## calcium lead telluride (CaPb4Te5) (I4/m)
GLLB-SC results
computed band gap: 2.04 eV

## Mg-Nb-Ir compound MgNb2Ir2 (P4/mbm), (100)-oriented surface, film thickness 3.8 Å
r2SCAN meta-GGA results
computed band gap: 0.00 eV

## barium manganese iron arsenide (BaMnFeAs2) (I-4m2), (100)-oriented surface, film thickness 5.9 Å
HSE03 results
computed band gap: 0.00 eV

## AgSbS2 (Pnma)
HSE06 hybrid DFT results
computed band gap: 1.95 eV
expt.: AgSbS2 (phase not stated): band gap = 1.72 eV

## Cd3Hg2S3Se2 (C2), (100) surface, 9.4 Å film
HSEsol results
computed band gap: 2.00 eV

## silver telluride (Ag2Te3) (Immm)
HSE06 hybrid DFT results
computed band gap: 0.00 eV

## Ta-W compound Ta4W (I4/m), (100)-oriented surface, film thickness 10.9 Å
DFT (PBEsol) results
computed band gap: 0.00 eV

## Ir-Rh compound Ir3Rh (P63/mmc)
HSEsol results
computed band gap: 0.00 eV

## WSSe (Pmma)
r2SCAN+D3(BJ) results
computed band gap: 1.05 eV
expt.: WSSe (P3m1): optical gap = 1.89 eV (film, 1 layer, 4 K, reflectance contrast and photoluminescence)

## Zr-Rh compound ZrRh2, (100)-oriented film, thickness ~11 Å, Pt replacing the outermost Rh atoms
DFT (PBEsol) results
computed band gap: 0.00 eV

## Mg-Pt compound Mg4Pt3 (R-3m), (0001)-oriented surface, film thickness 21.2 Å
r2SCAN+SOC results
computed band gap: 0.00 eV

## Sr-Pt-In compound SrPt2In2 (C2/m)
r2SCAN meta-GGA results
computed band gap: 0.00 eV

## hafnium niobium carbide (Hf2Nb2C3) (C2/m), (001)-oriented surface, film thickness 16.0 Å
rev-vdW-DF2 results
computed band gap: 0.00 eV

## V-Fe-Pt compound V2FePt6 (P-62m), (10-10)-oriented surface, film thickness 6.4 Å
HSE06 hybrid DFT results
remark: not the ground state
computed band gap: 0.00 eV

## Ti-W-Al compound Ti6WAl5 (Cmmm), (010)-oriented surface, film thickness 18.5 Å
r2SCAN meta-GGA results
computed band gap: 0.00 eV

## Mg-Fe-Rh-Pt compound MgFeRhPt (F-43m), (110)-oriented surface, film thickness 8.6 Å
PBEsol+DMFT results
computed band gap: 0.00 eV